hexagonal SrSi₂ (strontium disilicide) (P6/mmm); PBEsol; calculated E_g: 0.00 eV; vs experiment: SrSi2 (P4332): band gap = 0.04 eV (polycrystal, electrical transport)
trigonal TaMoW₂N₄ (P3m1), -1.2% [11̄00] uniaxial strain; SevenNet-l3i5 (machine-learned potential); V/N: 10.5 Å3/atom
orthorhombic NiPdCoFe (Pmmm); r2SCAN; total magnetic moment per atom: 1.46 μB/atom; vs experiment: NiPdCoFe (alloy, Fm-3m): saturation moment per atom = 1.453 μB (50 K, isothermal magnetization)
monoclinic Al₂In₄N₄AsP (Cm), +2% [010] uniaxial strain; LDA; ΔE vs. the undeformed cell: 2.615 meV/atom; uniaxial stress (tension positive): 2.512 GPa